First-principles data

Compound; Space group; Case; Theory; Remark; Result; experiment
V2CSi; R-3m; (11-20) surface, 4.3 Å film; DFT (PBE); doubtful: it includes the strain energy of another functional's geometry; surface energy σ 2.31 J/m²; -
VSnS₄; #10; Al replacing Sn, 1 in 4; PET-OMat-S (machine-learned potential); "not the ground state; doubtful: it includes the strain energy of another functional's geometry"; substitution energy -1.47 eV; -
Mg₆CdFeO₈; #123; neutral Fe on the Mg site (site 3 of 3), 32-atom cell; DFT (PBE); -; "mean density of states in a window of roughly ±0.4 eV centred on EF 0.184 states/eV per atom; spin polarization ratio near the Fermi energy -92.97 %; total magnetization of the cell 12 Bohr magnetons; largest local magnetic moment (spin contribution) 3.608 Bohr magnetons"; -
MoAl₅; #182; -; DFT (r2SCAN); -; "cell length a 4.869 Å; unit cell dimension c 8.826 Å"; a = 4.912, c = 8.86 Å (diffraction)
Pt₂LiAg₃H₄; #5; -; DFT (PBEsol); -; V/N 11.1 Å3/atom; -
TiBiRu₂O₆; #146; -; optB88-vdW; -; magnetic moment 0.10 μ_B/atom; -
ordered W₀.₆Mo₀.₄; -; (100) thin film, about 13 Å thick ({211} on the underlying cubic axes), with Nb for the outermost W; DFT (PBE); -; mean density of states in a window of roughly ±0.2 eV centred on EF 0.777 states/eV per atom; -
Li2ClBr; P3m1; (11-20) surface, 16.0 Å film; PET-MAD-S 1.6 (machine-learned potential); -; surface energy σ 0.21 J/m²; -